DFT results

Task: estimate the PBE result for HfMn (P-6m2) (remark: not the ground state).
Answer: elastic constant C12 89.19 GPa, elastic constant C13 60.45 GPa, elastic constant C33 164.8 GPa, elastic constant C44 30.33 GPa, largest spin moment on one atom 3.195 μB and Poisson's ratio (Hill average) 0.358

Task: estimate the PBEsol result for NiVSi (F4̄3m).
Answer: elastic constant C12 141.5 GPa, elastic constant C44 92.70 GPa, largest spin moment on one atom 0.742 μB, Drude plasma energy (mean over directions) 2.915 eV, resistivity times mean free path, ρλ (mean over directions) 10.00 10⁻¹⁶ Ω m² and Poisson's ratio (Hill average) 0.310

Q: What does PBEsol give for Co₃W (Pm3̄m)?
A: The elastic constant C12 is 222.2 GPa, the elastic constant C44 is 209.9 GPa, the largest spin moment on one atom is 0.229 μB, the Poisson's ratio (Hill average) is 0.265, the longitudinal speed of sound in a polycrystal is 6.304 km/s and the transverse speed of sound in a polycrystal is 3.565 km/s.

Q: What does PBE give for L12 Pd₃V (remark: not the ground state)?
A: The elastic constant C12 is 142.9 GPa, the elastic constant C44 is 109.4 GPa, the largest spin moment on one atom is 1.402 μB, the Drude plasma energy (mean over directions) is 4.146 eV, the resistivity times mean free path, ρλ (mean over directions) is 8.917 10⁻¹⁶ Ω m² and the Poisson's ratio (Hill average) is 0.299.

Task: estimate the PBEsol result for Ni (Fm-3m).
Answer: elastic constant C12 184.8 GPa, elastic constant C44 148.0 GPa, largest spin moment on one atom 0.616 μB, Poisson's ratio (Hill average) 0.299, longitudinal speed of sound in a polycrystal 6.265 km/s and transverse speed of sound in a polycrystal 3.357 km/s
Experimentally, it has a C12 of 153 GPa (298 K), a C44 of 124.7 GPa (fcc), an ordered moment of 0.62 μB (for Ni, neutron scattering), a Poisson's ratio of 0.31 (293 K), a longitudinal speed of sound of 6.04 km/s (polycrystal, 295 K) and a transverse speed of sound of 2960 m/s (from measured elastic properties).

Q: What does PBEsol give for GaNiMn₂N (P4/mmm)?
A: The elastic constant C12 is 179.0 GPa, the elastic constant C13 is 120.0 GPa, the elastic constant C33 is 338.9 GPa and the elastic constant C44 is 65.01 GPa.

Task: estimate the WC result for iron (Fe) (Fm3̄m).
Answer: elastic constant C12 100.1 GPa and elastic constant C44 238.9 GPa

Task: estimate the LDA result for ZnMn (Pm3̄m).
Answer: elastic constant C12 158.7 GPa, elastic constant C44 143.2 GPa, largest spin moment on one atom 2.672 μB and Poisson's ratio (Hill average) 0.340
As measured, Mn0.50Zn0.50 (alloy, β1, CsCl type, Pm-3m) has an ordered moment of 3.4 μB (for Mn, canted, total Mn moment, neutron diffraction).